First-principles data

crystal, space group, case, method, remark, result, experimental value
calcite (calcium carbonate), -, -, HSE06, -, calculated smallest direct gap 7.266 eV, -
Ag2GaBSSe3, P1, "+2% biaxial strain in the (001) plane, other dimensions held", PBEsol, -, calculated smallest direct gap 0.957 eV, -
LiAlS2, P-4m2, -, PBEsol, -, calculated smallest direct gap 3.192 eV, -
rock-salt PbSe, Fm-3m, -2.4% uniaxial strain along [111], HSE06, -, "calculated smallest direct gap 0.737 eV; energy relative to the unstrained cell 2.640 meV/atom; uniaxial stress, positive in tension -1.171 GPa", "unstrained PbSe (rocksalt, Fm-3m): smallest direct gap 0.29 eV (300 K)"
trigonal ordered Mg0.25Hg0.125Zn0.625Se, "P3m1, #156", "under uniaxial strain of +3% in the [11-20] direction, other dimensions fixed", r²SCAN, -, calculated smallest direct gap 0.952 eV, -
tetragonal RbBa2SbO, "P4/mmm, #123", -, LC-ωPBE, -, calculated smallest direct gap 4.888 eV, -
trigonal ordered Cd0.25Zn0.75O, "P3m1, #156", -, HSE06, -, calculated smallest direct gap 1.675 eV, "Cd0.25Zn0.75O (alloy, P63mc): band gap 2.46 eV (film, near-band-edge luminescence)"
orthorhombic lanthanum tantalate, "Cmc21, #36", "biaxial ε_∥ = -3.6%, (010) plane", RS-DDH+SOC, -, calculated smallest direct gap 5.824 eV, -
hexagonal RbAlSi, "P63/mmc, #194", -, PBEsol, -, calculated smallest direct gap 0.611 eV, -
monoclinic SnPtS3Se, "Cm, #8", "under uniaxial strain of +3% in the [001] direction, other dimensions fixed", HSE06+D3(BJ), -, "calculated smallest direct gap 1.776 eV; energy relative to the unstrained cell 9.582 meV/atom; uniaxial stress, positive in tension 4.840 GPa", -
monoclinic Na2MgHfTe4, "P2/m, #10", -, HSE06, -, calculated smallest direct gap 0.930 eV, -
orthorhombic ordered Mg0.5Zn0.5S, "Pmc21, #26", -, HSE06, -, calculated smallest direct gap 3.861 eV, -
tetragonal Cs2KZrOBr5, "I4mm, #107", -, RS-DDH, -, calculated smallest direct gap 5.631 eV, -
monoclinic K2InBr5, "C2, #5", -, rMS-RPBEl, -, calculated smallest direct gap 3.227 eV, -
orthorhombic KAlS3, "Cmc21, #36", -, PBEsol, -, calculated smallest direct gap 0.637 eV, -
Sc2O2Se, P-3m1, "-3% uniaxial strain along [0001], other dimensions held", HSE06, -, "calculated smallest direct gap 3.105 eV; energy relative to the unstrained cell 10.82 meV/atom; uniaxial stress, positive in tension -7.993 GPa", -
triclinic ordered AlTe0.75Se0.25At, "P1, #1", under an applied pressure of 0.5 GPa, LDA, -, calculated smallest direct gap 0.975 eV, -
orthorhombic CN2OS2, "P212121, #19", under an applied pressure of 2 GPa, LDA, -, calculated smallest direct gap 2.309 eV, -
rhombohedral LiYSe2, "R-3m, #166", fixed LiYS2 cell, HSE06, -, calculated smallest direct gap 3.266 eV, -
trigonal Pb2GeSe2Te, "P3m1, #156", -, LDA, -, calculated smallest direct gap 0.280 eV, -
Ag2CdSnSe4, I-42m, +1.5% biaxial strain in the (110) plane, GW (G0W0@r2SCAN), -, calculated smallest direct gap 0.452 eV, -
Fe2BiSbO8, Immm, +0.8% uniaxial strain along [100], BLYP, doubtful: the gap is so narrow that the bands may be crossed or inverted, calculated smallest direct gap 0.344 eV, -
monoclinic ordered LiLuS0.5Te1.5, "C2, #5", -, HSE06, -, calculated smallest direct gap 3.171 eV, -
tetragonal In5GaAs6, "P-4m2, #115", -, LAK, -, calculated smallest direct gap 0.584 eV, -
Cs2PtF4Cl2, I4/mmm, -2% uniaxial strain along [001], PBEsol, -, calculated smallest direct gap 1.971 eV, -
monoclinic K2Cd2OSe2, "C2/m, #12", -, r2SCAN+rVV10, -, calculated smallest direct gap 1.850 eV, -
orthorhombic ordered In0.5Al0.5As0.5Sb0.5, "Pmm2, #25", "biaxial ε_∥ = -3.6%, (100) plane", PBEsol, -, calculated smallest direct gap 0.361 eV, -
cubic BaF2, Fm-3m, +0.8% biaxial strain in the (110) plane, GW (G0W0@r2SCAN), -, calculated smallest direct gap 9.901 eV, "unstrained BaF2 (fluorite, Fm-3m): smallest direct gap 11.0 eV (single crystal, Γ15-Γ1 interband transition, above exciton peak, reflection spectra)"
Sr2PbSe3, P-3m1, -, HSE12s, -, calculated smallest direct gap 2.379 eV, -
trigonal ordered CdS0.5Se0.5, "P3m1, #156", -, DD-r2SCANH, -, calculated smallest direct gap 1.954 eV, -
triclinic BaAu2SiO3Se, "P1, #1", -, r²SCAN, -, calculated smallest direct gap 1.684 eV, -
Al4NP2As, P-4m2, -, HSE06, -, calculated smallest direct gap 1.663 eV; shear modulus (Hill average) 55.66 GPa; Young's modulus (Hill average) 141.4 GPa; elastic constant C11 192.1 GPa; elastic constant C12 53.96 GPa; elastic constant C13 76.93 GPa, -